DFT results

Experiment gives NaCrSe2 (R-3m) a volume of 20.50 Å³/atom (300 K, diffraction). MACE-MPA-0 (machine-learned potential) gives NaCrSe2 [R-3m] an average volume per atom of 21.3 Å³ per atom.
DFT (LDA) gives a (100)-oriented surface of Ag2S [P4_32_12] (8.9 Å film) an IP of 5.70 eV.
AM05 gives ordered MgSi0.5Ge0.5O3 [Cm] an average volume per atom of 9.8 Å³ per atom.
Experiment gives TiO2 (Pbca) a formation enthalpy of -941.8 kJ/mol (brookite, 298 K). optB88-vdW gives brookite TiO2 [Pbca] (remark: doubtful: it includes the strain energy of another functional's geometry) an enthalpy of formation of -3.43 eV atom⁻¹.
DFT-PBEsol gives Sn-site Ga in Ag3Zn3CdSn [Pmm2] (1 in 4) (remark: doubtful) a substitutional energy of -0.07 eV.
PBE+D3(BJ) gives a 2D form of HfZr2VSe8 [C2/m] (1 layer) (remark: doubtful) a magnetic moment per atom of 0.10 μ_B/atom.
DFT-PBEsol predicts that a (100)-oriented surface of PdAu3 [I4/mmm] (4.1 Å film) has a work function of 5.51 eV.
DFT-PBEsol gives Lu3YO6 [Pm] an average volume per atom of 12.7 Å³ per atom.
PBEsol+D3 predicts that a (111)-oriented surface of α-Sn [Fd-3m] (3.8 Å film, hydrogen-capped) has a CBM depth below vacuum of 4.10 eV.
vdW-DF-C09 predicts that Ba2SrPbHf4O12 [I4/mmm] (remark: doubtful: it includes the strain energy of another functional's geometry) has a BaSrHf2O6–BaPbHf2O6 mixing energy (P4/mmm endmembers as reference) of -0.211 meV/atom.
DFT-PBEsol gives the (100) surface of VCoAg [Imm2] (7.5 Å film) (remark: doubtful) a work function of 4.19 eV.
EAM (force field) gives a (11-20)-oriented surface of L11 NiCu (6.3 Å film) a surface energy γ of 2.79 J m-2.
DFT-r2SCAN gives a (110)-oriented surface of LaPt2Si2 [P4/nmm] (8.5 Å film) a mean NN distance of 2.563 Å, a film thickness (nucleus to nucleus) of 6.599 Å and a minimum distance between any two atoms of 2.407 Å.
DFT-PBE gives a neutral vacant Br site in a sheet of CdBr2 (36-atom cell, Br-rich) a ΔEf of 2.98 eV.
DFT-r2SCAN gives S-site As in a sheet of Cu2WS4 (6.25% As) a thickness t measured between outermost atomic centres of 2.680 Å, an average of the 3 shortest interatomic distances from the doping site of 2.395 Å and a per-atom area change ΔA/A0 of 0.365 %.
DFT-PBEsol predicts that a (001) surface slab of YbTe (about 12 Å thick, with Cd for the outermost Yb) has a work function of 4.95 eV.
DFT-PBEsol gives a (010)-oriented surface of ordered In0.5Al0.5P0.25As0.75 [Cm] (6.2 Å film) a surface energy γ of 0.74 J m-2.
PET-OMAD-S (machine-learned potential) predicts that a (110)-oriented surface of YPbPS [P4/mmm] (8.6 Å film) has a surface energy γ of 0.51 J m-2.
MACE-MPA-0 (machine-learned potential) gives a (001)-oriented surface of FeB-type TiSi [Pnma] (7.4 Å film) a surface energy γ of 2.34 J m-2.
Experiment gives LiNbO3 (R3c) a band gap of 4.0 eV (approximate value). GLLB-SC gives ilmenite LiNbO3 a calculated energy gap of 6.56 eV.
WC gives TaNbO5 [Pmc2_1] (remark: doubtful: it includes the strain energy of another functional's geometry) an enthalpy of formation of -2.70 eV atom⁻¹.
WC gives tr3-CaSi2 an electronic density of states near the Fermi level (within about 0.2 eV) of 0.286 states/eV per atom and a mean Fermi velocity ⟨vF⟩ of 4.046 10⁵ m/s.
DFT-PBE predicts that the (100) surface of YSc5N6 [C2/m] (14.6 Å film) has a work function of 3.26 eV.
DFT-r2SCAN gives As-site C (next to 1 Sn and 3 Zn) in ZnSnAs2 [R3m] (1 in 14) a substitutional energy of 2.98 eV.